DFT (PBE) gives BeAu4Se6 (beryllium gold selenide) [R-3m] a density of states N(E) averaged over approximately E_F ± 0.4 eV of 0.342 states/eV per atom. rigid-ion Morse (force field) predicts that MgZnO2 [Cmmm] has a mean atomic volume of 12.4 Å³ per atom. In the lab, Sb (R-3m) shows a volume of 30.21 Å³/atom (299 K, diffraction). DFT (PBE) gives rhombohedral Sb [R-3m] a mean atomic volume of 31.8 Å³ per atom. DFT (PBEsol) predicts that As3 C1 Hf3 Zr1 [Amm2] has a density of states N(E) averaged over approximately E_F ± 0.2 eV of 0.379 states/eV per atom. rev-vdW-DF2 predicts that SnGeTe4 [P-3m1] (remark: doubtful) has a density of states N(E) averaged over approximately E_F ± 0.2 eV of 0.726 states/eV per atom. DFT-LDA gives CsCl-type cobalt monosilicide [Pm-3m] (in the CoAl lattice) a magnetic moment per atom of 0.18 Bohr magnetons per atom. As measured, SnO (P4/nmm) has a bulk modulus of 35 GPa (powder, energy-dispersive X-ray diffraction under pressure). rVV10 gives SnO [Pnma] a bulk modulus K of 20 GPa. PET-OMAD-S+D3(BJ) (machine-learned potential) gives Nb1 O4 Sb1 [Pnna] an energy relative to the P21/c phase of -25.73 meV per atom. DFT (PBE) gives Ba1 O6 Sr1 Ti1 Zr1 [Pmm2] a mean atomic volume of 14.0 Å³ per atom. DFT (PBEsol) predicts that O8 Si1 Sn3 [P2] (in the Sn3GeO8 lattice) (remark: without LO-TO splitting) has an ω_max(Γ) of 713 cm-1. DFT (PBE) gives RuCo5Ni2Al18 intermetallic [Cm] a lattice parameter a of 12.28 Å, a lattice constant b of 4.052 Å, a c of 15.36 Å and a β (conventional cell) of 106.2 degrees. DFT (PBEsol) gives Ge7 Si6 Sn1 [R3] ((0001)-plane biaxial strain: +1.6%) a lattice parameter a of 10.70 Å, a c of 9.685 Å, a calculated density of 4.130 g cm⁻³, an average nearest-neighbor distance ⟨d_NN⟩ of 2.429 Å, a minimum first-shell coordination distance d_min of Ge of 2.408 Å and a longest Ge–X distance (X = first-shell neighbor) of 2.630 Å.